{"compound": "SiC", "space_group": "P3m1", "system": "-1.5% isotropic strain within the (0001) plane", "method": "EDIP (force field)", "E_strained − E_unstrained [meV/atom]": 7.609, "mean in-plane normal stress in the tension-positive convention [GPa]": -7.974}
{"compound": "Al4N3F3", "space_group": "C2", "system": "+2% biaxial strain in the (001) plane", "method": "GW (G0W0 from PBEsol)", "calculated lowest direct bandgap [eV]": 4.886}
{"compound": "zinc blende SiGe", "space_group": "F-43m", "method": "HSE06 hybrid DFT", "calculated Eg [eV]": 1.13, "measured": "Si0.5Ge0.5 (alloy, amorphous): optical gap 1.45 eV (film, hydrogenated a-Si,Ge:H, about 50 at.% Ge, glow discharge, Tauc plot)"}
{"compound": "TiWN2", "space_group": "R-3m", "method": "WC", "density of states N(E) averaged over approximately EF ± 0.2 eV [states/eV per atom]": 0.517, "Fermi-surface average of vF [10⁵ m/s]": 6.089}
{"compound": "Li2AgF6", "space_group": "P-42_1m", "method": "DFT (PBEsol)", "formation energy [eV per atom]": -1.70}
{"compound": "CaBe2Ge2-type ThNi2P2", "method": "SevenNet-l3i5 (machine-learned potential)", "formation energy [eV per atom]": -1.05}
{"compound": "SnSb2Te4", "space_group": "R-3m", "system": "+1.6% isotropic strain within the (0001) plane", "method": "rev-vdW-DF2", "a-axis length [Å]": 4.436, "length of lattice vector c [Å]": 40.75, "mass density [g/cc]": 6.260, "⟨dNN⟩ [Å]": 3.100, "minimum first-shell coordination distance d_min of Te [Å]": 3.047, "distance from tellurium to the furthest atom in its first coordination sphere [Å]": 3.216, "measured": "unstrained SnSb2Te4 (trigonal layered R-3m): a = 4.304, c = 41.739 Å (300 K, hexagonal setting, powder X-ray diffraction); unstrained SnSb2Te4 (trigonal, R-3m): density 6.493 g/cm³ (calculated from lattice parameters)"}
{"compound": "TiSnS2Se2", "space_group": "P2/m", "system": "using the TiPtS2Se2 cell parameters", "method": "DFT (PBEsol)", "density of states N(E) averaged over approximately EF ± 0.2 eV [states/eV per atom]": 0.217}
{"compound": "FeTa2O6", "space_group": "P4_2/mnm", "system": "ferromagnetic", "method": "PBEsol+U", "largest single-site spin moment (m_max) [μB]": 3.475, "measured": "FeTa2O6 (P42/mnm): ordered moment 4.08 μB (for Fe)"}
{"compound": "InGa2AlO6", "space_group": "R3", "system": "+3% isotropic strain within the (0001) plane", "method": "DFT (PBE)", "V/N [Å³ per atom]": 10.8}
{"compound": "Ge3SiO8", "space_group": "P2/m", "system": "-0.8% uniaxial deformation along [001]", "method": "HSE06@PBE", "calculated Eg [eV]": 3.70}
{"compound": "Pt4S4Te3Se", "system": "nanosheet", "method": "DFT (PBE)", "remark": "doubtful", "E_vac − E_VBM [eV]": 4.90}